Experiment gives MgCr2O4 (I41/amd) an ordered moment of 1.94 μB (for Cr, neutron diffraction).
Q: What does r²SCAN+U give for CaTi2O4-type MgCr2O4?
A: The site-resolved spin magnetic moment of Cr is 2.38 μ_B.

Q: What does r²SCAN+rVV10 give for Sc3CrO6 [R-3]?
A: The site-resolved spin magnetic moment of Cr is 2.42 μ_B.

Task: estimate the rVV10 result for Cr2N [P-31m].
Answer: site-resolved spin magnetic moment of Cr 0.91 μ_B

Task: estimate the r²SCAN0 result for Cr5Ge3 [I4/mcm].
Answer: site-resolved spin magnetic moment of Cr 3.71 μ_B

Experiment gives CrF2 (P21/c) an ordered moment of 3.96 μB (for Cr, 4.2 K).
Task: estimate the LDA result for CrF2 [P21/c].
Answer: site-resolved spin magnetic moment of Cr 2.89 μ_B

Q: What does PBE+D3 give for TlCr5Se8 [C2/m] (remark: D3 may have made this false)?
A: The site-resolved spin magnetic moment of Cr is 2.71 μ_B.

In experiments on CrBr3 (R-3), the ordered moment is 2.74 μB (rhombohedral layered, for Cr, 6 K, neutron powder diffraction).
Q: What does PBE+U give for rhombohedral CrBr3?
A: The site-resolved spin magnetic moment of Cr is 3.04 μ_B.